ScIn4I7 (C2/m) was studied in r2SCAN+rVV10, where its cell volume per atom equals 38.7 Å3/atom.
Ce2I3Br2 (C2/m) was studied in r2SCAN+U, where its cell volume per atom equals 37.7 Å3/atom.
Within DFT (r2SCAN), Ca3Au4Sn (R-3m) is found to have a cell volume per atom of 22.6 Å3/atom.
Within r2SCAN+U, La2MgMnO6 (R-3) is found to have a cell volume per atom of 11.7 Å3/atom.
Within r2SCAN+U, U2ClF6 (C2/m) is found to have a cell volume per atom of 16.0 Å3/atom.
La4Ga3Al (Pmm2) was studied in DFT (r2SCAN), where its cell volume per atom equals 28.4 Å3/atom.
Within DFT (r2SCAN), CaLa6In5 (Immm) is found to have a cell volume per atom of 31.9 Å3/atom.
Within DFT (r2SCAN), Zn12Bi (I4/mmm) is found to have a cell volume per atom of 15.8 Å3/atom.
Within DFT (r2SCAN), SrNiRhGe2 (P4/nmm) is found to have a cell volume per atom of 17.8 Å3/atom.
GaPO4 (Cc) was studied in DFT (r2SCAN), where its cell volume per atom equals 13.4 Å3/atom. As measured, GaPO4 (P3121) has a volume of 12.74 Å³/atom (293 K, diffraction).
K3Cu3As2 (R-3m) was studied in DFT (r2SCAN), where its cell volume per atom equals 24.5 Å3/atom.
Within r2SCAN+U+rVV10, RaFe2Cl8 (P-1) is found to have a cell volume per atom of 29.7 Å3/atom.
Within DFT (r2SCAN), Na2AgF6 (P21/c) is found to have a cell volume per atom of 14.1 Å3/atom.
Within r2SCAN+rVV10, Ag2MgSbSe4 (I-4) is found to have a cell volume per atom of 27.7 Å3/atom.
Within DFT (r2SCAN), InVO4 (Pnc2) is found to have a cell volume per atom of 11.4 Å3/atom. When InVO4 (Cmcm) is measured, the volume is 13.53 Å³/atom (diffraction).
Within r2SCAN+U, CaCr2HfO6 (R3) is found to have a cell volume per atom of 11.1 Å3/atom.
Within DFT (r2SCAN), K2PbTeO6 (R3) is found to have a cell volume per atom of 16.2 Å3/atom.
Within DFT (r2SCAN), Pa(SO4)3 (P63/m) is found to have a cell volume per atom of 13.4 Å3/atom.
Sc2TaRu3 (Cmmm) was studied in DFT (r2SCAN), where its cell volume per atom equals 16.1 Å3/atom.
Within r2SCAN+rVV10, Ag5RhBr12 (C2/m) is found to have a cell volume per atom of 26.3 Å3/atom.
LaMg2Ru (Pnma) was studied in DFT (r2SCAN), where its cell volume per atom equals 23.5 Å3/atom.
Sc2MgRh4Zn (R-3m) was studied in DFT (r2SCAN), where its cell volume per atom equals 15.2 Å3/atom.
Within DFT (r2SCAN), Rb3IrF8 (P63mc) is found to have a cell volume per atom of 17.2 Å3/atom.
Sc5Zn24 (I-43m) was studied in DFT (r2SCAN), where its cell volume per atom equals 15.5 Å3/atom.